Within LDA, ordered W0.5Mo0.5S2 (P-6m2) is found to have a calculated band gap of 0.84 eV. Experiment gives W0.5Mo0.5S2 (alloy, P63/mmc) a band gap of 1.4 eV (photoluminescence at ambient conditions).

B6N5As (P-6m2) (on the lattice of B6N5P) was studied in rev-vdW-DF2 (remark: doubtful: so small a gap may close between the k-points), where its calculated band gap equals 0.06 eV.

Zr2TiPtSi4 (Pm) was studied in LAK, where its calculated band gap equals 0.00 eV.

Within rev-vdW-DF2, AlBN2 (Pmma) is found to have a calculated band gap of 2.35 eV.

Within GW (G0W0@PBE), wurtzite cadmium selenide (P6_3mc) is found to have a calculated band gap of 1.15 eV. Experiment gives it a band gap of 1.7 eV (bulk).

Within HSE06, rock-salt yttrium mononitride (uniaxial [110] strain of -4.5%) is found to have a calculated band gap of 0.76 eV. As measured, unstrained YN (Fm-3m) has a band gap of 1.5 eV.

Within RPBE, LiLaZn4Ge4 (P4mm) is found to have a calculated band gap of 0.00 eV.

Within MS2, ZrTaGe2 (Pmm2) (at 5 GPa) is found to have a calculated band gap of 0.00 eV.

Within PBE0@PBE, rock-salt PbTe (Fm-3m) (+1% biaxial strain in the (001) plane) is found to have a calculated band gap of 1.63 eV. In the lab, unstrained PbTe (rock salt, Fm-3m) shows a band gap of 0.19 eV (4 K, earlier experiment).

Within GW (G0W0@PBE), ordered InP0.5As0.5 (P3m1) is found to have a calculated band gap of 0.61 eV.

TaCrN2 (Imm2) (on the lattice of TaWN2) was studied in PBE, where its calculated band gap equals 0.00 eV.

LiNa2SbI6 (P4/m) (in the LiAg2SbI6 lattice) was studied in PBE+D3(BJ) (remark: doubtful: the gap is so narrow that the bands may be crossed or inverted), where its calculated band gap equals 0.08 eV.

wurtzite cadmium(II) sulfide was studied in PBEsol, where its calculated band gap equals 1.00 eV. In experiments on CdS (P63mc), the band gap is 2.42 eV.

Within PBEsol, Sc2InGaO6 (R3) is found to have a calculated band gap of 3.23 eV.

Within PBE, caesium lithium tungstate (CsLiWO4) (I-4) is found to have a calculated band gap of 4.71 eV.

Within SCAN, chalcopyrite cadmium germanium arsenide (I-42d) is found to have a calculated band gap of 0.00 eV. When CdGeAs2 (I-42d) is measured, the band gap is 0.53 eV (0 K).

Sc2S2Se (I-4m2) (at a pressure of 6 GPa) was studied in GW (G0W0@PBE) (remark: doubtful: the step to a band edge, which was taken from another method's bands, may not hold here), where its calculated band gap equals 1.26 eV.

Within LDA, ordered Ga0.2Al0.8As (R3m) (under biaxial strain of +1% in the (11-20) plane) is found to have a calculated band gap of 1.02 eV.

stannic oxide (SnO2) (P6_222) (at a pressure of 4 GPa) was studied in PBE0@PBE, where its calculated band gap equals 4.61 eV. Experiment gives SnO2 (tetragonal) at ambient pressure a band gap of 3.6 eV (bulk value).

Within PBEsol, TaNbS2F4 (P4/mmm) (uniaxial [100] strain of -1%) is found to have a calculated band gap of 0.00 eV.

Within PBE, Ta2MoN3 (P-6) is found to have a calculated band gap of 0.00 eV.

ordered Ge0.5Si0.5O2 (C2) (in the SnSiO4 lattice) was studied in HSE06@PBE, where its calculated band gap equals 5.68 eV.

LaYAl2O6 (I-42m) (-3.6% biaxial strain in the (001) plane) was studied in HSE06@PBE, where its calculated band gap equals 5.04 eV.

An isolated sheet of Hf3SnSSe7 was studied in MS2, where its calculated band gap equals 0.44 eV.